Computed values

compound; symmetry; system; lab value; functional; remark; calculated smallest direct gap [eV]
HfPb2GeO8; Cmm2; same cell size and shape as HfSn2GeO8; -; TPSSh; -; 1.977
RbYS2; P63/mmc; -; -; DD-RSH-CAM+SOC; -; 4.807
RbNaAg2Se2; P-3m1; same cell size and shape as KNaAg2Se2; -; M05-2X; -; 3.599
KTaO3; Pm-3m; -1.2% [001] uniaxial strain; unstrained KTaO3 (Pm-3m): smallest direct gap = 4.15 eV (295 K, spectroscopic ellipsometry); PBEsol0; -; 4.873
C6N4; P2_1/c; at 2 GPa; -; HSE06+D3(BJ); -; 2.956
SnSi5C6; P3m1; -; -; HSE06 hybrid DFT; -; 3.417
LuInGa2N4; I-4; -; -; DD-r2SCANH; -; 3.087
LiSnN; P6_3mc; -; -; r2SCAN+D3(BJ); -; 2.083
HfTiSe4; C2/m; same cell size and shape as HfSnSe4; -; HSE06 hybrid DFT; -; 0.797
BeAg2SiO4; I-4; -; -; v2-sregTM; -; 1.499
K2CaH3F; Immm; -; -; WC; -; 3.233
NbOClBr2; C2; -; -; DD-r2SCANH; -; 3.972
arsenopyrite (FeAsS); -; at 1.5 GPa; FeAsS (P21/c) at ambient pressure: band gap = 0.78 eV; AM05; doubtful: the k-points may have missed a band edge, or a crossing of bands; 0.869
cubic perovskite CsCaBr3; -; +1% uniaxial deformation along [001], cell otherwise fixed; -; r2SCAN meta-GGA; -; 5.414
Al3As2Sb; Imm2; biaxially strained by +1.5% in the (010) plane; -; M08-HX; -; 3.847
LiNbO2; P6_3/mmc; -; -; MN12-SX; -; 2.535